DFT results

| Formula | Symmetry | System | Functional | Remark | Result | measured |
|---|---|---|---|---|---|---|
| As4CaMg5 | #164 | biaxially strained by +1% in the (0001) plane | DFT-PBEsol | - | hole mass (harmonic mean over directions) 0.189 m_e; energy relative to the unstrained cell 1.673 meV/atom; mean in-plane stress, positive in tension 1.221 GPa | - |
| BaBr6Ge | #225 | - | SOGGA | doubtful | hole mass (harmonic mean over directions) 1.921 m_e | - |
| C16H4Cl4N4 | #2 | biaxially strained by +1% in the (010) plane | HSE06+D3(BJ) | doubtful | hole mass (harmonic mean over directions) 1.167 m_e | - |
| Cu2O | Pn-3m | +2.25% shear strain between [110] and [001] | PBEsol+D3 | - | hole mass (harmonic mean over directions) 0.812 m_e | unstrained Cu2O (cuprite, Pn-3m): hole mass 0.58 m_e |
| CsLaS2 | R-3m | +0.8% biaxial strain in the (11-20) plane | DFT (r2SCAN) | doubtful | hole mass (harmonic mean over directions) 0.852 m_e | - |
| C30H18 | #15 | 6 GPa | non-SCC DFTB+LJ (tight binding) | - | hole mass (harmonic mean over directions) 2.842 m_e | - |
| Hf3PtSe8 | P1 | P1 order | r²SCAN+D3(BJ) | - | hole mass (harmonic mean over directions) 0.442 m_e | - |
| gadolinium vanadate (GdVO4) | #141 | uniaxial strain ∥ [110]: +1.5%, transverse dimensions constant | DFT (r2SCAN) | doubtful | hole mass (harmonic mean over directions) 7.157 m_e | - |
| Cd2GeSe4 | #121 | - | DFT-PBEsol | doubtful | hole mass (harmonic mean over directions) 0.297 m_e | - |
| Cs2KRbS6 | #8 | - | MS0 | - | hole mass (harmonic mean over directions) 3.659 m_e | - |
| Cd3Mg3Se4Te2 | #156 | - | EV93 | - | hole mass (harmonic mean over directions) 0.409 m_e | - |
| P2RaZn2 | #164 | - | DFT-PBEsol | - | hole mass (harmonic mean over directions) 0.202 m_e | - |